## Sr2Pd (Pnma), (001) surface
r²SCAN results
work function: 2.48 eV

## RbZn2Sb2 (I4/mmm)
r²SCAN results
shear modulus: 14 GPa
Young's modulus: 37 GPa

## ScHfB4 (Pmmm)
r²SCAN results
shear modulus: 234 GPa
Young's modulus: 522 GPa

## beta-AgGaO2(100) surface
r²SCAN results
surface energy: 0.99 J/m2

## CdZnSeS (I212121)
HSE06 results
theoretical least direct gap: 2.16 eV
theoretical band gap with spin-orbit coupling: 2.07 eV
experimental value: Cd0.5Zn0.5S0.5Se0.5 (wurtzite, P63mc): band gap 2.45 eV (film, 300 K, optical transmission), band gap 2.43 eV (film, 300 K, optical transmission)

## Nb(321) surface (Im-3m)
r²SCAN results
work function: 4.09 eV
experimental value: Nb (Im-3m): work function 3.99 eV (clean surface in vacuum)

## Cu2ZnSiS4(120) surface (Pmn21)
r²SCAN results
remark: on (120), next to S and Zn
barrier to splitting gaseous H2 in r2SCAN: 1.332 eV
barrier to splitting adsorbed H2 in r2SCAN: 1.39 eV
transition-state energy for splitting H2 in r2SCAN: 1.33 eV
energy of H2's fragments side by side in r2SCAN: 1.33 eV

## Ni2Te (P4/nmm)
r2SCAN+rVV10 results
bulk modulus: 136 GPa

## V2AlB6 (P6/mmm)
r²SCAN results
shear modulus: 192 GPa
Young's modulus: 458 GPa

## BaNiZn2 (Cmcm)
r²SCAN results
net moment: 0.00 μB/atom

## Sr3B2S6 (C2/c)
r2SCAN+rVV10 results
volume: 23.0 Å³/atom
experimental value: volume 23.05 Å³/atom (diffraction)

## Ti2B (R-3m)
r²SCAN results
density: 4.14 g/cm³
cohesive energy: 5.50 eV/atom
states at Fermi level: 0.84 per eV per atom